First-principles data

With r2SCAN+rVV10, we obtain for orthorhombic AsOBr (space group Pbcm) a density of 4.11 g/cm³, an energy above competing phases of 45 meV/atom and a cohesive energy of 3.35 eV/atom. With r2SCAN meta-GGA, we obtain for BeSnF4 (space group P21/m) a density of 3.91 g/cm³, an energy above competing phases of 4 meV/atom and a cohesive energy of 4.71 eV/atom. Calculations on Cu3In3Te4I4 (space group P-4) (gap: HSE06, wavelength: 589, thickness: 500) with HSE06, changed by as much as spin-orbit coupling changes PBE's yield a calculated band gap with spin-orbit coupling of 1.34 eV. Calculations on monoclinic lithium hexafluorozirconate (space group P21/c) with r2SCAN meta-GGA (remark: without LO-TO splitting) yield a highest zone-center phonon of 611 cm-1. Calculations on cubic RuPtBe2 (space group Fm-3m) with r2SCAN meta-GGA yield a share of sunlight that a flat surface absorbs of 28 %, a plasmonic quality −ε1/ε2 at 633 nm of 0.90, a reflectance at 633 nm of 64 %, a transmittance of daylight through a film 10 nm thick of 45 %, a contrast of the reflectance between polarisations at 633 nm of 0 points and a ratio of the second-greatest to the greatest of the three principal plasma energies of 1. With r2SCAN meta-GGA, we obtain for cubic KMgBS3 (space group P213) a share of the positive part of the expansion at 300 K that modes with a negative Grüneisen parameter cancel, by r2SCAN of 0.0 %. With DFT (PBEsol), we obtain for CuBe (space group Pm-3m) a logarithmic mean energy of the phonons that couple of 28.8 meV and a product of λ and the phonons' mean square energy of 479 meV². With vdW-DF3-opt2, we obtain for half-Heusler lithium zinc phosphide a volume of 15.5 Å³/atom. As measured, it has a volume of 16.08 Å³/atom (diffraction).